First-principles data

crystal  space group  case  theory  remark  result  experiment
GeSi6  R3m  -  HSE06  -  computed band-gap energy 1.11 eV  -
calcite-type ScBO3  -  -  PBEsol  -  hole conductivity effective mass (directional harmonic mean) 1.638 mₑ  -
Ge3SSe2  P-3m1  -  PBE  -  average volume per atom 21.8 A^3/atom  -
ScLa3Ge3  P-6m2  P = 1.5 GPa  LAK  -  computed band-gap energy 0.00 eV  -
chalcopyrite MgSiN2  -  (001)-plane biaxial strain: -3.6%  CHGNet 0.3.0 (machine-learned potential)  -  strain energy 13.87 meV/atom; avg. in-plane stress (+ = tension) -5.987 GPa  -
ScInNa2O4  P-3m1  constrained to the Cu2InScO4 lattice  SCAN  -  computed band-gap energy 1.97 eV  -
IrRu3  P-3m1  (11-20)-plane biaxial strain: +2%  r²SCAN  -  strain component in the direction normal to (11-20) -1.116 %  -
Hf2CuZnSi4  P-4m2  -  PET-OMAD-S (machine-learned potential)  -  second-order elastic constant C44 103.8 GPa  -
ordered NiCl1.5Br0.5  C2/m  (001)-plane biaxial strain: +3%  r²SCAN  -  net magnetic moment μ 0.67 μ_B/atom  -
NbSi4C5  R3m  -  PET-MAD-S 1.6 (machine-learned potential)  -  G_Hill 131.1 GPa; Hill Young's modulus EH 324.1 GPa; second-order elastic constant C11 425.7 GPa; second-order elastic constant C12 102.5 GPa; second-order elastic constant C13 77.97 GPa; second-order elastic constant C33 476.4 GPa  -
Ti3NbSi2Ge2  Pmmm  at 4 GPa  PBE  -  D(E) averaged from about 0.2 eV below to about 0.2 eV above EF 0.600 states/eV per atom  -
SbTiNbO6  P-1  (001) biaxial strain, ε∥ = +1%, ε⊥ = 0  PBEsol  -  computed band-gap energy 2.27 eV  -
rhombohedral TiBaO3  -  -  rigid-ion Morse (force field)  doubtful  average volume per atom 12.8 A^3/atom  volume = 12.83 Å³/atom (diffraction)
In3GaTe2Se2  F222  +2% uniaxial strain along [001]  WC  -  computed band-gap energy 0.00 eV  -
Ti2CaSrO6  Cmmm  (001)-plane biaxial strain: -1%  RPBE+U  -  average volume per atom 12.1 A^3/atom  -
Zn3Nb  Pm-3m  constrained to the MnZn3 lattice  MACE-MPA-0 (machine-learned potential)  -  G_Hill 103.8 GPa; Hill Young's modulus EH 269.9 GPa; second-order elastic constant C11 307.4 GPa; second-order elastic constant C12 183.1 GPa; second-order elastic constant C44 146.3 GPa; Poisson's ratio νH in the Hill approximation 0.300  -
InKSe2  I-42d  (001)-plane biaxial strain: -2%  PBE  -  strain component in the direction normal to (001) 4.747 %  -
Zn2MgO3  Cm  ordering with Cm symmetry, 44% of pairs unlike  PBE  -  ΔHf -1.84 eV per atom  -
SiGe  Amm2  -  r²SCAN  -  average volume per atom 21.4 A^3/atom  -
ScTaO4  I41/a  +3.38% shear strain between [110] and [001]  r²SCAN  -  electron effective mass 2.38 mₑ  -
SnSi7  P-43m  -  r²SCAN  -  G_Hill 59.56 GPa; Hill Young's modulus EH 145.4 GPa; second-order elastic constant C11 147.8 GPa; second-order elastic constant C12 56.20 GPa; second-order elastic constant C44 70.99 GPa  -
BAlN2  P-4m2  (001) biaxial strain, ε∥ = -1.5%, ε⊥ = 0  r²SCAN  doubtful  hole conductivity effective mass (directional harmonic mean) 0.720 mₑ  -
PbSi3C2Ge2  P3m1  -  LDA  -  D(E) averaged from about 0.2 eV below to about 0.2 eV above EF 0.192 states/eV per atom  -
delta-MgB2H8  -  (100)-plane biaxial strain: +0.5%  MACE-MPA-0 (machine-learned potential)  -  average volume per atom 9.0 A^3/atom  -
SnSiO4  P321  -  LDA  -  lowest Γ-point phonon frequency excluding acoustic modes (imaginary reported as negative) -105.2 cm-1  -
PbZrO3  Pm-3m  at 5 GPa  PBE  -  average volume per atom 14.4 A^3/atom  PbZrO3 (Pbam) at ambient pressure: volume = 14.25 Å³/atom (300 K, diffraction)
rock-salt TiN  Fm-3m  -  PBEsol  -  average volume per atom 9.3 A^3/atom  volume = 9.51 Å³/atom (diffraction)
SnHf3O8  P4/mmm  -  HSE06@PBE  -  computed lowest direct band-gap energy E_dir 3.174 eV  -
NiIrSi4  R-3m  -  MACE-MPA-0 (machine-learned potential)  -  second-order elastic constant C44 38.93 GPa; Poisson's ratio νH in the Hill approximation 0.402; vL (polycrystal) 5.601 km s⁻¹; polycrystalline transverse sound velocity 2.266 km s⁻¹; θD from the mean sound velocity 312.8 K  -
PdPbS2  Imma  -  PET-MAD-S 1.6 (machine-learned potential)  -  ΔHf -0.51 eV per atom  -
In2GeSiO7  Cm  +0.75% uniaxial strain parallel to [100]  PBEsol  -  strain energy 0.190 meV/atom; axial stress under uniaxial loading (tensile positive) 0.844 GPa  -
MgZnO2  P3m1  -2.4% uniaxial strain along [11-20], other dimensions held  PET-OMAD-S (machine-learned potential)  -  strain energy 4.237 meV/atom; axial stress under uniaxial loading (tensile positive) -4.819 GPa  -